| formula | symmetry | system | functional | remark | theoretical electronic band gap [eV] | lab value |
|---|---|---|---|---|---|---|
| wurtzite CdO | P63mc | +1.5% biaxial strain in the (10-10) plane | vdW-DF3-opt2 | - | 0.00 | unstrained CdO (Fm-3m): optical gap = 2.5 eV |
| Cs2RbKI4 | Cmmm | - | HSE | - | 4.71 | - |
| In1 N1 Sn2 | #166 | - | HSE12s | - | 0.00 | - |
| BeGaAlTe4 | I-4 | -0.8% biaxial strain in the (001) plane | HSE | - | 1.67 | - |
| La1 O4 Pt1 | #2 | on the lattice of LaNiO4 | HSE | doubtful: the run may have ended in a false, metastable or unconverged electronic or spin state | 0.00 | - |
| Al1 F6 Rb1 Sn1 | #1 | on the lattice of CsSnAlF6 | DD-r²SCANH | - | 8.04 | - |
| Ag1 Cl3 | #166 | - | GGA-PBEsol | - | 0.49 | - |
| Cu2 Lu1 O4 Sc1 | #164 | - | HISS+SOC | - | 4.40 | - |
| As1 Ba1 H1 Mg1 | #156 | - | HSE | - | 2.48 | - |
| Ba2SrLa4O9 | R3 | - | HSE | - | 4.51 | - |
| Mo1 S4 W1 | #160 | - | GW (G0W0 from HSE06) | - | 1.68 | Mo0.5W0.5S2 (R3m): optical gap = 1.87 eV (nanostructure, 1 layer, 295 K, reflectance contrast) |
| B1 PbSe | - | - | CAM-B3LYP | - | 3.03 | band gap = 0.27 eV (powder, diffuse reflectance) |